Simulation summary

crystal; symmetry; case; theory; remark; result; experiment
HgCo5; No. 65; -; mBEEF; -; "DOS near EF (about ±0.2 eV) 0.668 states/eV per atom; spin polarisation near the Fermi level -58.59 %; max. atomic spin moment ms 1.809 μB"; -
α-quartz silica; No. 152; -; rigid-ion Morse (force field); -; total-energy difference E − E_P6222 -11.91 meV atom⁻¹; -
Cu3Mo; No. 59; -; GGA-PBEsol; -; "reflectivity at 589 nm 56.71 %; real refractive index (589 nm) 3.198; imaginary refractive index (589 nm) 3.454; real refractive index (193 nm) 1.543; imaginary refractive index (193 nm) 1.852"; -
gallium(II) sulfide; No. 166; -; r2SCANh; -; computed minimum vertical band gap 2.721 eV; GaS (3-layer polytype, R-3m): band gap = 2.55 eV (film, room-temperature photoluminescence)
Zn2Cd4MgTe7; No. 44; uniaxially strained by +2% along [100]; r²SCAN; -; me* 0.11 mₑ; -
Sr4SO3; P-43m; -; GGA-PBEsol; -; "Hill shear modulus 8.38 GPa; isotropic Young's modulus in the Voigt–Reuss–Hill (VRH) scheme 23.94 GPa; C11 61.88 GPa; C12 51.82 GPa; C44 11.80 GPa"; -
wurtzite mercury telluride; No. 186; -; HSE06; -; computed E_gap 0.00 eV; HgTe (F-43m): band gap = 0.0 eV (300 K)
AlB3P3As; Cm; -; GGA-PBEsol; -; cell volume per atom 14.2 Å³/atom; -
Lu2PBi; No. 129; -; r2SCAN+SOC; -; cell volume per atom 28.5 Å³/atom; -
Al4Ag5; No. 2; uniaxially strained by -1.5% along [001]; AM05; -; DOS near EF (about ±0.2 eV) 0.203 states/eV per atom; -
Ga3Na4Ge; No. 25; -; GGA-PBEsol; -; computed E_gap 0.00 eV; -
YLa7O12; No. 6; -; HSE06; -; "minimum first-shell coordination distance d_min of La 2.324 Å; longest La–neighbour distance in the first coordination sphere 2.852 Å"; -
PbCuLa; No. 186; -; HSE12; -; DOS near EF (about ±0.2 eV) 0.123 states/eV per atom; -
WCu7; Fm-3m; on the lattice of WRh7; GGA-PBEsol; doubtful; "DOS near EF (about ±0.2 eV) 1.147 states/eV per atom; max. atomic spin moment ms 0.000 μB"; -
Cu3AsSe4; I-42m; +3.6% shear strain between [100] and [001]; HSE06; -; computed E_gap 0.00 eV; unstrained Cu3AsSe4 (I-42m): band gap = 0.88 eV (298 K)
Sn4Pb2STe5; P3m1; -; GGA-PBEsol; -; cell volume per atom 30.5 Å³/atom; -
Cr2Nb2TaN5; No. 44; pressure: 5 GPa; r2SCAN+rVV10; -; "DOS near EF (about ±0.2 eV) 0.401 states/eV per atom; spin polarisation near the Fermi level 1.72 %; max. atomic spin moment ms 2.546 μB"; -
GeCO4; No. 82; -; vdW-DF2; -; formation energy from the elements -1.32 eV atom⁻¹; -
Pd3Zn2In; P4/mmm; -; PET-MAD-S 1.6 (machine-learned potential); -; cell volume per atom 15.1 Å³/atom; -
zirconium pentatelluride; No. 63; -3% equibiaxial strain in (001); HSE06+D3(BJ); -; computed E_gap 0.00 eV; unstrained ZrTe5 (orthorhombic Cmcm): band gap = 0.01 eV (single crystal, 2 K, magneto-optical transmission)
LiNbO3-type zinc metagermanate; No. 161; pressure: 4.5 GPa; GGA-PBEsol; -; hole conductivity effective mass (directional harmonic mean) 2.453 mₑ; -
CuCa4O5; No. 87; -; GGA-PBEsol; -; formation energy from the elements -2.48 eV atom⁻¹; -
AgCu4Ir; No. 156; -; r²SCAN; -; bulk modulus K 175 GPa; -
CdPbTe2; No. 123; -; vdW-DF-C09; doubtful: it includes the strain energy of another functional's geometry; formation energy from the elements -0.08 eV atom⁻¹; -